First-principles data

Calculations on a (115)-oriented Ag1 Au3 In1 Pd5 surface (P4/nmm) with DFT (r2SCAN) yield a surface energy of 1.18 J/m2.
With r2SCAN+rVV10, we obtain for a (110)-oriented H2 K2 N1 surface (C2) (remark: perhaps lowered by a distortion) a surface energy of 0.13 J/m2.
Calculations on the (110) surface of Be4PoTe3 (Pmn21) with r2SCAN+rVV10 yield a surface energy of 0.51 J/m2.
Calculations on a (001)-oriented O8 V1 Y1 Zr2 surface (P2/c) with DFT (r2SCAN) yield an ionization potential of 7.34 eV.
With hybrid DFT (HSE06), we obtain for Co3 Fe1 La4 Si4 (P-42m) a calculated band gap of 0.00 eV.
Calculations on Ba5 O28 Ru9 (P1) with DFT (r2SCAN) yield a bulk modulus of 89 GPa.
When As2 O3 (P21/c) is measured, the volume is 16.34 Å³/atom (298 K, diffraction). With r2SCAN+rVV10, we obtain for As2 O3 (Pccn) a volume of 15.1 Å³/atom.
Calculations on B1 Fe5 Ge2 (I4/mcm) with DFT (r2SCAN) (remark: the magnetic order is undecided) yield a magnetic moment of 1.39 μB/atom.
As measured, Sr2Ta2O7 (Cmcm) has a band gap of 4.6 eV. Calculations on Sr2Ta2O7 (Cmc21) with hybrid DFT (HSE06) yield a calculated least direct gap of 4.56 eV.
With r2SCAN+rVV10, we obtain for a (21-34)-oriented Na1 Sb1 Te2 surface (R-3m) a surface energy of 0.40 J/m2.
Calculations on Ge1 Hf2 O8 Zr1 (I-42m) with hybrid DFT (HSE06) yield a calculated band gap of 6.01 eV.
Calculations on Bi1 Li1 Sr4 Te3 (Pmmn) with r2SCAN with spin-orbit coupling yield a band gap by r2SCAN with spin-orbit coupling of 1.13 eV.
With DFT (r2SCAN), we obtain for C5 Zr8 (R-3m) a calculated band gap of 0.00 eV.
Calculations on Ce24 Cs1 O48 (C2/m) with DFT (r2SCAN) yield a density of 6.47 g/cm³, an energy above competing phases of 27 meV/atom, a cohesive energy of 6.83 eV/atom and a states at Fermi level of 0.30 per eV per atom.
With r2SCAN+U+rVV10, we obtain for a (011)-oriented Fe1 N2 O6 surface (P2₁/c) a surface energy of 0.40 J/m2.
With DFT (r2SCAN), we obtain for half-Heusler MgPtSb a density of 9.09 g/cm³, an energy above competing phases of -101 meV/atom, a cohesive energy of 4.10 eV/atom and a states at Fermi level of 0.40 per eV per atom.
With HSEsol, we obtain for ordered Na₀.₇₅Li₀.₂₅F (Pm-3m) a magnetic moment of 0.00 μB/atom.
With DD-RSH-CAM with spin-orbit coupling, we obtain for ordered Cs₀.₅Na₀.₅F (Pnma) a calculated band gap of 11.61 eV.
With r2SCAN+D4, we obtain for Cu1 I4 Y1 (C2/m) a magnetic moment of 0.00 μB/atom.
With DFT (r2SCAN), we obtain for Cr1 Si3 Ta4 (I4/mcm) a largest atomic moment of 2.35 μB, a magnetisation of 0.00 T, a size of the spin polarisation at Fermi level of 0.00 % and a lead of parallel spins over the best other order of -245 meV per magnetic atom.
With DFT (r2SCAN), we obtain for Ag1 Bi2 Cl8 Cu1 (P2/c) a calculated band gap of 1.52 eV.
With r2SCAN+rVV10, we obtain for Mo4 Pb1 Tc2 W7 (Cmcm) a magnetic moment of 0.00 μB/atom.
With DFT (r2SCAN), we obtain for Ir4 Si9 (I4/m) a shear modulus of 33 GPa and a Young's modulus of 94 GPa.
With r2SCAN+rVV10, we obtain for Cu9 Na1 (P4/nmm) a formation energy of 0.08 eV/atom.
With hybrid DFT (HSE06), we obtain for ordered Ga₀.₅Al₀.₅N (Pna2₁) a calculated band gap of 4.40 eV.
Calculations on a (0001)-oriented Ni1 O2 surface (R-3m) with r2SCAN+U+rVV10 yield a semilocal ionisation energy of 8.78 eV and a semilocal electron affinity of 7.22 eV.
With DFT (r2SCAN), we obtain for In2 O6 Zn3 (R3m) a density of 6.19 g/cm³, an energy above competing phases of 84 meV/atom and a cohesive energy of 4.04 eV/atom.
With r2SCAN+rVV10, we obtain for Ga2 Sr1 Te4 (Cccm) a magnetic moment of 0.00 μB/atom.
Measurements on PrCo2P2 (I4/mmm) find an ordered moment of 2.75 μB (for Pr, at 1.5 K, by neutron diffraction, on a polycrystal). Calculations on PrCo2P2 (I4/mmm) with DFT (r2SCAN) (remark: 4f moments left out) yield a largest atomic moment of 0.84 μB, a magnetisation of 0.26 T, a size of the spin polarisation at Fermi level of 10 % and a lead of parallel spins over the best other order of 6 meV per magnetic atom.
Calculations on hcp Hf (P6₃/mmc) with DFT (r2SCAN) yield a magnetic moment of 0.00 μB/atom.
With DFT (r2SCAN), we obtain for the (010) surface of ScTi5N3 (Imma) a work function of 3.01 eV.
Calculations on Mg7MnScGa8Al7O32 (P1) with DFT (r2SCAN) yield a shear modulus of 106 GPa and a Young's modulus of 270 GPa.